Computed values

Formula & Space group & Case & Functional & Remark & Result & experiment \\
\hline
intermetallic Mo3Ni & Pm-3m, No. 221 & - & DFT-r2SCAN & - & density of states within about 0.2 eV of the Fermi energy 0.781 states/eV per atom; average Fermi velocity 5.391 10⁵ m/s & - \\
Cs2LiInCl6 (cesium lithium indium chloride) & P4/mmm, No. 123 & - & DFT-PBEsol & - & B0 21 GPa & - \\
Al2PAs & P-4m2, No. 115 & - & DFT-PBE & - & average volume per atom 22.2 Å^3/atom & - \\
MoSeTe & - & 2D form, +1.5% in-plane uniaxial strain perpendicular to the shortest lattice vector, other dimensions fixed & PET-OMat-S (machine-learned potential) & - & strain-induced change in total energy 2.186 meV atom⁻¹; uniaxial membrane stress (negative in compression) 1.338 N/m & - \\
TiNbN2 (titanium niobium nitride) & Pmm2, No. 25 & using the TiWN2 cell parameters & DFT-PBEsol & - & density of states within about 0.2 eV of the Fermi energy 0.567 states/eV per atom; average Fermi velocity 3.059 10⁵ m/s; G_VRH 205.4 GPa; Hill-averaged Young's modulus 515.7 GPa; polycrystalline Poisson's ratio ν (Hill average) 0.256; longitudinal wave speed cL in a polycrystal 9.307 km/s & - \\
Li8WO6 (lithium tungsten oxide) & R-3, No. 148 & (0001) biaxial strain, ε = -1.5% & DFT-r2SCAN & doubtful & density of states within about 0.4 eV of the Fermi energy 0.427 states/eV per atom & - \\
La2YScO6 (lanthanum yttrium scandium oxide) & P3m1, No. 156 & - & DFT-r2SCAN & - & average volume per atom 14.4 Å^3/atom & - \\
InGaO3 (indium gallium oxide) & R32, No. 155 & - & PBE+D3(BJ) & doubtful & direction-averaged hole mass mh (harmonic mean) 2.170 m₀ & - \\
Al3O4 (aluminum oxide) & Imma, No. 74 & pressure: 1.5 GPa & DFT-PBE & - & unit-cell parameter a 5.552 Å; lattice parameter b 6.076 Å; length of lattice vector c 8.104 Å; density ρ 3.522 g/cc; nearest-neighbor distance averaged over all atoms 1.921 Å; shortest Al nearest-neighbour distance 1.890 Å & - \\
fergusonite lanthanum niobate & - & +3% biaxial strain parallel to (001), zero out-of-plane strain & HSE06@PBE & - & calculated direct band gap 5.814 eV & unstrained LaNbO4 (monoclinic fergusonite, C2/c): band gap = 4.35 eV (powder, UV-vis diffuse reflectance) \\
Cs2CdS2O6 & R-3m, No. 166 & - & HSE06@PBE & - & calculated bandgap 4.89 eV & - \\
tetragonal rutile vanadium dioxide & - & (001) biaxial strain, ε = -2% & DFT-PBEsol & - & calculated bandgap 0.00 eV & unstrained VO2 (monoclinic M1, P21/c): band gap = 0.7 eV (approximate, insulating phase below 68 C) \\
AlInGa6Sb8 & F-43m & at 1 GPa & DFT-PBE & - & average volume per atom 30.2 Å^3/atom & - \\
Cs4BiTaCl12 (cesium bismuth tantalum chloride) & R-3m, No. 166 & (0001) biaxial strain, ε = +1% & DFT-PBE & - & calculated bandgap 1.22 eV & - \\
ZrMoS4 (zirconium molybdenum sulfide) & P-6m2, No. 187 & - & rev-vdW-DF2 & doubtful & density of states within about 0.2 eV of the Fermi energy 0.168 states/eV per atom & - \\
NiAu & R-3m & -1% biaxial strain in the (0001) plane & EAM (force field) & - & average volume per atom 14.1 Å^3/atom & - \\
Cs2HgS2 (cesium mercury sulfide) & Pbam, No. 55 & (010) biaxial strain, ε = -2.4% & MACE-MPA-0 (machine-learned potential) & - & strain-induced change in total energy 2.909 meV atom⁻¹; average of the two in-plane principal stresses (tension taken as positive) -0.495 GPa & - \\
Sn2SSe & Amm2, No. 38 & using the Pb2SSe cell parameters & r2SCAN+rVV10 & doubtful & electron band mass 0.17 m₀ & - \\
W5GeSi9 & Fmm2, No. 42 & - & DFT (LDA) & - & density of states within about 0.4 eV of the Fermi energy 0.152 states/eV per atom & - \\
PZT 50/50 & Amm2, No. 38 & uniaxially strained by +2% along [100], zero transverse strain & DFT-PBEsol & - & nearest-neighbor distance averaged over all atoms 2.036 Å; shortest Pb nearest-neighbour distance 2.419 Å; longest Pb–neighbour distance in the first coordination sphere 3.018 Å & - \\
Li4OI2 & - & 2D form, under an in-plane biaxial strain of +1.5% & DFT-HSE06 & - & CBM depth below vacuum 1.31 eV & - \\
Li2CuSb (lithium copper antimonide) & Fm-3m, No. 225 & - & DFT-r2SCAN & - & density of states within about 0.2 eV of the Fermi energy 0.296 states/eV per atom; average Fermi velocity 6.344 10⁵ m/s & - \\
YInN2 & R-3m & - & DFT-PBE & - & B0 156 GPa & - \\
Ca3Zr2O7 (calcium zirconium oxide) & I4/mmm, No. 139 & - & rigid-ion Morse (force field) & - & average volume per atom 14.3 Å^3/atom & - \\